Computed values

| Formula | Symmetry | Theory | Result | measured |
|---|---|---|---|---|
| BiCsF6Pd | Cm | DFT (r2SCAN) | average electron effective mass 1.30 mₑ | - |
| C8H7ClO | P212121 | r2SCAN+rVV10 | EFG Vzz (O) -18.1 ×10²¹ V/m²; asymmetry parameter of the electric field gradient at O 0.24; O quadrupolar coupling magnitude 11.2 MHz; frequency of the uppermost O NQR line 3.32 MHz; EFG Vzz (Cl) 34.5 ×10²¹ V/m²; asymmetry parameter of the electric field gradient at Cl 0.14 | - |
| TlHCO2 (thallium(I) formate) | Pnna | DFT (r2SCAN) | single-crystal elastic constant C44 15.7 GPa; single-crystal elastic constant C55 3.6 GPa; single-crystal elastic constant C66 5.8 GPa | - |
| Ir2Zr | Fd-3m | DFT (r2SCAN) | single-crystal elastic constant C11 405 GPa; single-crystal elastic constant C12 196 GPa; single-crystal elastic constant C44 156 GPa | - |
| CrHf2Ni | P4/mmm | DFT (r2SCAN) | magnetic moment per atom 0.38 Bohr magnetons per atom | - |
| Sc6MnCu5 | Immm | DFT (r2SCAN) | average Bader volume per Sc atom 11.8 Å3; average Bader volume per Mn atom 22.6 Å3; average Bader volume per Cu atom 23.0 Å3 | - |
| SrTaO2N (strontium tantalum oxynitride) | Cc | DFT (r2SCAN) | incompressibility K 160 GPa | - |
| Se6Ta2Zr | C2/m | r2SCAN+rVV10 | minimum tantalum–selenium bond distance d_min 2.59 Å; minimum zirconium–selenium bond distance d_min 2.66 Å | - |
| C2H8MnN10 | P21 | r2SCAN+rVV10 | maximum spin moment within an atomic sphere 4.08 μB; E(best non-AM order) − E(best AM order) -22 meV per magnetic atom | - |
| SrB2O4 (strontium metaborate) | Cccm | r2SCAN + spin-orbit coupling | valence-band spin splitting 0.00 meV; valence-band spin-splitting coefficient α 0.00 eV Å; conduction-band spin splitting Δc 0.00 meV; coefficient α of the linear-in-k spin splitting in the conduction band 0.00 eV Å | - |
| Sm-211 (BaCuO5Sm2) | - | DFT (r2SCAN) | average volume per atom 14.4 A^3/atom | volume = 14.42 Å³/atom (diffraction) |
| GaCrSnO6 | P42nm | hybrid DFT (HSE06) | theoretical energy gap 1.03 eV | - |